Computed values

When Cu2HgGeTe2SSe in Cm (+2.4% axial strain in the [001] direction) is calculated with r2SCAN, the wavenumber of the lowest-lying optical phonon at the Brillouin zone centre (negative if imaginary) is 26.13 cm-1.
We ran r2SCAN on NaCaAsO4 in I-4 and found that its wavenumber of the lowest-lying optical phonon at the Brillouin zone centre (negative if imaginary) is 107.8 cm-1, its orientationally averaged electronic relative permittivity ε_r,∞ is 2.403, its direction-averaged n(0) is 1.550 and its refractive index difference n_e − n_o is 0.061.
We ran r2SCAN on GaAl3Sb3As in Pmm2 ((100) biaxial strain, ε = -0.75%) and found that its average volume per atom is 27.4 Å³ per atom.
We ran PBEsol on chalcopyrite ZnGeP2 (-1.5% biaxial strain in (001), no Poisson relaxation) (remark: without LO-TO splitting) and found that its highest-frequency Γ mode without LO–TO splitting is 402 cm-1. Measurements on unstrained ZnGeP2 (I-42d) find a highest zone-centre phonon of 399 cm⁻¹ (optical phonon spectroscopy).
When SrMg3Cd2 in P6/mmm is calculated with r2SCAN (remark: doubtful), the ω_p (basal plane) is 5.050 eV and the in-plane ρλ product is 14.42 10⁻¹⁶ Ω m².
When SiSSe in Ima2 ((010) biaxial strain, ε = -1%) is calculated with r²SCAN+rVV10, the average volume per atom is 26.2 Å³ per atom.
When TaNb3RuN5 in P3m1 is calculated with r2SCAN, the enthalpy of formation is -0.85 eV/atom.
We ran PBEsol on Mg4ZnSe5 in R-3m and found that its harmonic average of the effective mass of holes over crystal directions is 0.577 mₑ, its G_Hill is 41.03 GPa, its aggregate Young's modulus Y (VRH) is 102.4 GPa, its elastic stiffness constant C11 is 122.6 GPa and its elastic stiffness constant C12 is 42.22 GPa.
We ran PET-OMat-S+D3(BJ) (machine-learned potential) on CaTe in P63/mmc (+1.5% uniaxial deformation along [1-100], cell otherwise fixed) and found that its strain energy is 1.428 meV/atom and its uniaxial normal stress (compression negative) is 0.948 GPa.
We ran SCAN+rVV10 on Al2Se5 in C2/m (-3% axial strain in the [010] direction) and found that its strain energy is 7.013 meV/atom and its uniaxial normal stress (compression negative) is -3.002 GPa.
We ran r²SCAN+rVV10 on Mg5Se4Te in R3m and found that its average volume per atom is 27.4 Å³ per atom.
When LiNbO3-type ZnTiO3 in R3c (+1.6% uniaxial strain along [1-100]) is calculated with PBEsol (remark: without LO-TO splitting), the highest-frequency Γ mode without LO–TO splitting is 762 cm-1.